DFT results

1. YInN2 (P4/nmm), +1.5% biaxial strain in the (001) plane: GGA-PBE softest optical mode frequency at q = 0 (negative if unstable) 56.18 cm-1
2. FeMnSSe (R3m): MACE-MPA-0 (machine-learned potential) cell volume per atom 17.5 A^3/atom
3. SnWO5 (Pm): GGA-PBEsol crystal density 6.650 g/cm³, average nearest-neighbor distance ⟨d_NN⟩ 1.898 angstrom, unit-cell edge length a 3.794 angstrom, length of lattice vector b 3.778 angstrom, cell length c 6.730 angstrom, angle between the a and c axes of the conventional cell 98.00 degrees
4. Li2ZrMoO6 (R3): r²SCAN computed band gap 3.46 eV
5. MgCdZnO3 (P3m1), -0.75% uniaxial strain along [1-100]: PBE+D3(BJ) electron effective mass m* 0.19 m_e
6. LuMn4Al8 (I4/mmm): SevenNet-0 (machine-learned potential) cell volume per atom 15.0 A^3/atom
7. C, nanosheet, +0.8% biaxial strain in its plane: GFN1-xTB (tight binding) softest optical mode frequency at q = 0 (negative if unstable) 776.3 cm-1
8. In3B5N8 (Pmm2): r²SCAN (remark: doubtful: it includes the strain energy of another functional's geometry) formation energy per atom -0.25 eV/atom
9. Si4CGe3 (Amm2), +1.6% uniaxial strain along [010], other dimensions held: PBE+D3(BJ) E_strain 2.747 meV per atom, uniaxial stress (+ tensile, − compressive) 2.942 GPa
10. B1 RbBr, at 1 GPa: LAK cell volume per atom 38.7 A^3/atom [expt.: RbBr (Fm-3m) at ambient pressure: volume = 40.65 Å³/atom (diffraction)]
11. Cu4ICl3 (P-43m), -3% biaxial strain in the (111) plane: MACE-MPA-0 (machine-learned potential) E_strain 7.370 meV per atom, mean in-plane stress (negative in compression) -1.746 GPa
12. FeAsI (Pmn21): r²SCAN formation energy per atom 0.12 eV/atom